Simulation summary

HSE06 gives cubic zinc peroxide (-4.5% biaxial strain in the (001) plane) a calculated electronic band gap of 4.32 eV. Measurements on ZnO2 (Pa-3) find a band gap of 4.6 eV (nanostructure, optical absorption).

rVV10 predicts that CdAt2 (space group P42/nmc) has a calculated electronic band gap of 0.81 eV.

LC-ωPBE gives Li2Pb2S3 (space group No. 12) a calculated electronic band gap of 5.57 eV.

TPSS predicts that AlBAs2 (space group No. 160) (+1% biaxial strain in the (0001) plane) has a calculated electronic band gap of 0.51 eV.

PBEsol+DMFT predicts that Ba2V3O9 (space group P21) has a calculated electronic band gap of 0.60 eV.

HSE06 predicts that Rb4Li4TeSe3 (space group No. 107) has a calculated electronic band gap of 3.16 eV.

PBEsol0 gives CdAlAsSe (space group No. 160) a calculated electronic band gap of 2.53 eV.

HSEsol+SOC gives TiVB4 (space group No. 191) a calculated electronic band gap of 0.00 eV.

HSE03 predicts that In2Al2N3P (space group No. 8) (+1.5% uniaxial strain along [001]) has a calculated electronic band gap of 0.30 eV.

HISS gives SrLa2HfO6 (space group R3) a calculated electronic band gap of 6.48 eV.

HSE06 predicts that 21R-silicon carbide (+3.6% uniaxial strain along [1-100]) has a calculated electronic band gap of 2.47 eV. Measurements on unstrained SiC (21R, R3m) find a band gap of 2.86 eV (exciton energy gap, at 4.2 or 6 K).

HSE06 predicts that RuPdSi2 (space group No. 225) (on the lattice of RuPdGa2) has a calculated electronic band gap of 0.00 eV.

r2SCAN gives CuGa3Bi2Te2 (space group No. 115) a calculated electronic band gap of 0.00 eV.

TM predicts that Zr2NbAu (space group No. 123) has a calculated electronic band gap of 0.00 eV.

r2SCAN gives Cd4SnGeO8 (space group No. 12) (+1.5% biaxial strain in the (010) plane) a calculated electronic band gap of 0.81 eV.

HSE12s gives BeCd3Te4 (space group P-43m) a calculated electronic band gap of 2.08 eV.

HSEsol predicts that SiSn (space group No. 8) (at 3 GPa) (remark: doubtful) has a calculated electronic band gap of 0.23 eV.

HSE06 gives HfVTa4Nb4 (space group No. 2) a calculated electronic band gap of 0.00 eV.

HSE06 predicts that Sr2Ta2O7 (strontium pyrotantalate) (space group No. 63) (at 5 GPa) has a calculated electronic band gap of 4.44 eV. When Sr2Ta2O7 (Cmcm) at ambient pressure is measured, the band gap is 4.6 eV.

HSE06 gives Mo3Cu (space group No. 10) a calculated electronic band gap of 0.00 eV.

HSE06 gives Rh3PtGa2 (space group No. 10) (+3% biaxial strain in the (001) plane, other dimensions held) a calculated electronic band gap of 0.00 eV.

HSE06 gives CoPdSi2 (space group No. 26) (on the lattice of IrPdSi2) a calculated electronic band gap of 0.00 eV.

vdW-DF3-opt1 gives MgNb2B6 (space group P6/mmm) a calculated electronic band gap of 0.00 eV.

PBEsol predicts that SrCaAu2Zn (space group No. 44) (+2% uniaxial strain along [001], other dimensions held) has a calculated electronic band gap of 0.00 eV.